{"compound": "Ag3ZnAl6", "space_group": "P-3m1, #164", "method": "optB86b-vdW", "remark": "doubtful", "average DOS within approximately ±0.2 eV of the Fermi level [states/eV per atom]": 0.312}
{"compound": "Zr3GeO8", "space_group": "P-43m", "method": "PBE0", "calculated Eg^dir [eV]": 6.513}
{"compound": "W4Se3STe4", "space_group": "Pm, #6", "method": "HSE06 hybrid DFT", "remark": "doubtful: it includes the strain energy of another functional's geometry", "mixing energy relative to WSTe and WSeTe in the R3m structure [meV atom⁻¹]": -0.671}
{"compound": "Lu4O4H3F", "space_group": "Pm", "method": "DFT (PBEsol)", "remark": "doubtful", "CBM effective mass [m0]": 1.48}
{"compound": "GeSiC2", "space_group": "R3m, #160", "system": "at p = 5 GPa", "method": "DFT (PBEsol)", "calculated energy gap [eV]": 0.17}
{"compound": "CaAu2AgZn2", "space_group": "P-3m1, #164", "system": "-1% (0001) biaxial strain", "method": "r2SCAN+SOC", "mean atomic volume [Å³ per atom]": 18.9}
{"compound": "HfAlSe", "space_group": "P4/nmm, #129", "method": "MACE-MPA-0 (machine-learned potential)", "compression modulus [GPa]": 91}
{"compound": "SrAgO2", "space_group": "P4/mmm, #123", "method": "BEEF-vdW", "C13 [GPa]": 18.86, "C33 [GPa]": 125.9, "C44 [GPa]": 20.97, "polycrystalline Poisson's ratio ν (Hill average)": 0.283, "longitudinal acoustic velocity (polycrystalline average) [km/s]": 4.891, "isotropic aggregate VS [km/s]": 2.690}
{"compound": "BaZn2AlGe", "space_group": "Fmm2, #42", "method": "r2SCAN+SOC", "mean atomic volume [Å³ per atom]": 22.0}
{"compound": "GaAl2N3", "space_group": "I-4m2, #119", "system": "-3% axial strain in the [001] direction", "method": "r2SCAN meta-GGA", "mean transverse strain ε_trans [%]": 1.082}
{"compound": "CdHgTe2", "space_group": "Pmn21, #31", "method": "DFT (PBEsol)", "mean atomic volume [Å³ per atom]": 34.4}
{"compound": "HfSc3Ni2", "space_group": "Fmm2, #42", "method": "PBEsol+DMFT", "maximum long-time d-shell magnetic moment in the paramagnetic phase [Bohr magnetons]": 0.067, "largest equal-time local magnetic moment of any d shell [Bohr magnetons]": 1.032, "quasiparticle mass enhancement 1/Z": 1.050}
{"compound": "WNbGeSi3", "space_group": "P4/mmm, #123", "method": "HSE06 hybrid DFT", "mean atomic volume [Å³ per atom]": 14.3}
{"compound": "V2Sn", "space_group": "I4/mmm, #139", "system": "+2% (100) biaxial strain", "method": "rev-vdW-DF2", "mean atomic volume [Å³ per atom]": 16.1}
{"compound": "YAlO3", "space_group": "Imma", "method": "HSE06 hybrid DFT", "remark": "without LO-TO splitting", "ω_max(Γ) [cm-1]": 780}
{"compound": "BaHSCl", "space_group": "P63mc", "method": "r2SCAN meta-GGA", "frequency of the lowest Γ-point optical mode (negative values denote imaginary frequencies) [cm-1]": 44.76, "mean high-frequency relative permittivity": 3.106, "orientationally averaged refractive index in the long-wavelength limit": 1.762, "refractive index difference ne − no": -0.071}
{"compound": "Zn3HgSSe2Te", "space_group": "Pmm2, #25", "method": "DFT (PBEsol)", "compression modulus [GPa]": 60}
{"compound": "Mg3Sb2O8", "space_group": "R-3m", "method": "HSE06 hybrid DFT", "formation enthalpy [eV atom⁻¹]": -1.98}
{"compound": "Ta2Al3", "space_group": "C2/m, #12", "method": "r2SCAN+SOC", "calculated energy gap [eV]": 0.00}
{"compound": "SnO", "space_group": "Pmn21, #31", "system": "-1% (001) biaxial strain", "method": "DFT-LDA", "remark": "doubtful: it relaxed to a cell whose proportions differ from the given one's by over 8%; without LO-TO splitting", "ω_max(Γ) [cm-1]": 488}
{"compound": "RbZn2BO3Cl2", "space_group": "R32", "method": "r2SCAN meta-GGA", "calculated Eg^dir [eV]": 4.776}
{"compound": "Cs2InAs", "space_group": "Amm2, #38", "method": "PET-MAD-S 1.6 (machine-learned potential)", "formation enthalpy [eV atom⁻¹]": -0.45}
{"compound": "CaPd2Sb", "space_group": "R-3m, #166", "method": "DFT (PBEsol)", "formation enthalpy [eV atom⁻¹]": -0.72}
{"compound": "wurtzite InSb", "system": "-1.5% (0001) biaxial strain", "method": "rSCAN", "remark": "doubtful: the gap is so narrow that the bands may be crossed or inverted", "calculated Eg^dir [eV]": 0.080, "expt.": "unstrained InSb (F-43m): band gap 0.16 eV"}
{"compound": "RbSnInBr5Cl", "space_group": "P1", "method": "DFT (PBEsol)", "density [g cm⁻³]": 3.729, "mean nearest-neighbour distance [Å]": 2.733, "cell parameter a [Å]": 7.248, "length of lattice vector b [Å]": 7.272, "cell parameter along the c axis [Å]": 7.306, "average distance between Cl and its 2 nearest neighbours [Å]": 2.697}
{"compound": "CsAgH4N2", "space_group": "Pm", "method": "DFT (PBEsol)", "remark": "without LO-TO splitting", "ω_max(Γ) [cm-1]": 3289}
{"compound": "Li2MgZnN2", "space_group": "R3m, #160", "system": "+3% shear deformation between [11-20] and [1-100]", "method": "r2SCAN+D4", "frequency of the lowest Γ-point optical mode (negative values denote imaginary frequencies) [cm-1]": 201.3, "mean high-frequency relative permittivity": 5.278, "orientationally averaged refractive index in the long-wavelength limit": 2.297}
{"compound": "TeO3", "space_group": "R-3c", "system": "at 2 GPa", "method": "DFT (PBEsol)", "remark": "doubtful: two programs disagree under PBEsol", "calculated energy gap [eV]": 1.39, "expt.": "TeO3 (VF3-type rhombohedral (phase I, beta-TeO3), R-3c) at ambient pressure: band gap 3.25 eV (powder)"}
{"compound": "YCoAl5", "space_group": "P4/mmm, #123", "method": "HSE06 hybrid DFT", "compression modulus [GPa]": 100}
{"compound": "HfZr2O", "space_group": "Cmmm", "method": "DFT (PBEsol)", "remark": "without LO-TO splitting", "ω_max(Γ) [cm-1]": 534}
{"compound": "CsZnSb", "space_group": "P63/mmc, #194", "method": "DFT (PBEsol)", "frequency of the lowest Γ-point optical mode (negative values denote imaginary frequencies) [cm-1]": 35.68}
{"compound": "BaCaGa", "space_group": "P4/nmm", "method": "r2SCAN+SOC", "calculated energy gap [eV]": 0.00}